Calculated properties

Compound & Space group & Case & Functional & Bulk modulus [GPa] & measured \\
\hline
Hg3BeTe4 & R3m & - & DFT (PBEsol) & 44 & - \\
Ni2B & P6_3/mmc & - & MACE-MPA-0 (machine-learned potential) & 185 & Ni2B (I4/mcm): bulk modulus = 236.8 GPa (powder, high-pressure X-ray diffraction) \\
TiSiO4 & Cmmm & - & hybrid DFT (HSE06) & 274 & - \\
Zn2Al2S2Se3 & P-3m1 & - & PET-MAD-S 1.6+D3(BJ) (machine-learned potential) & 45 & - \\
Fe2Pt3Pd2 & C2/m & - & MACE-MPA-0 (machine-learned potential) & 207 & - \\
InPd4BiSb2 & P1 & - & PET-OMat-S (machine-learned potential) & 92 & - \\
CrRu3 & Pm-3m & at the lattice parameters of CrCo3 & DFT (r2SCAN) & 894 & - \\
Pd3Al7 & Im-3m & - & SevenNet-l3i5 (machine-learned potential) & 121 & - \\
Ag2UF8 & I4/mmm & - & DFT (PBEsol) & 34 & - \\
Zr2SnC MAX phase & - & - & DFT (PBEsol) & 140 & - \\
Ga2CS & I-42d & - & DFT (PBEsol) & 112 & - \\
Ru4NiAl5 & C2/m & at the lattice parameters of Ru4NiSi5 & DFT (PBEsol) & 270 & - \\